ZrTiO₄ (zirconium titanate) (#4), (001) surface, d_slab = 15.4 Å / vdW-DF-C09 / calculated energy band gap: 2.62 eV; vs observed: bulk ZrTiO4 (alloy, Pbcn): band gap 3.65 eV (diffuse reflectance at room temperature)
Si₂GeC (#115) / PET-MAD-S 1.6 (machine-learned potential) (remark: doubtful: the cell and its end members may not have kept one structure) / energy of mixing ΔE_mix (reference states: SiC and SiGe, both in space group F-43m): 436.5 meV/atom
Pt₃NiAl₄ (#146), neutral Ni vacancy defect (Vac(Ni)), in-plane biaxial strain of -0.5%, (0001) orientation (pseudocubic {111}), 32-atom simulation cell / DFT (PBEsol) (remark: doubtful) / DOS within ~0.4 eV of E_F: 0.205 states/eV per atom
CdAs (#61), (010) surface, d_slab = 7.8 Å / PET-OMAD-S (machine-learned potential) / E_surf: 0.52 J/m2
HfZr₂TiSi₄ (#6) / DFT (PBE) (remark: doubtful: it includes the strain energy of another functional's geometry) / ΔE_f: -0.85 eV/atom
Sn₂GeSeTe₂ (#156), (11-20) surface, d_slab = 4.3 Å / r2SCAN meta-GGA / calculated minimum direct band gap: 1.351 eV
Cu₄InGa₃O₈ (#164) / DFT (PBEsol) / B_0: 156 GPa
γ-TaNO, (001) surface, d_slab = 6.4 Å / DFT (PBE) / ionization potential: 6.06 eV
Pd₆ZnHg (#187) / MS2 (remark: doubtful: it includes the strain energy of another functional's geometry) / energy of mixing ΔE_mix (reference states: Pd₃Zn and Pd₃Hg, both in space group P63/mmc): 21.67 meV/atom
Sc3Al (P63/mmc) / r2SCAN meta-GGA / mean atomic volume: 21.7 A^3/atom
AgGaTe2 (I-42d) / DFT (PBEsol) / B_0: 49 GPa; vs observed: bulk modulus 35.7 GPa (chalcopyrite)
Hf₂Zr₃TiN₆ (#156), N-site O (O(N)) (site 6 of 6), 5.56% O doping / optB86b-vdW / DOS within ~0.4 eV of E_F: 0.339 states/eV per atom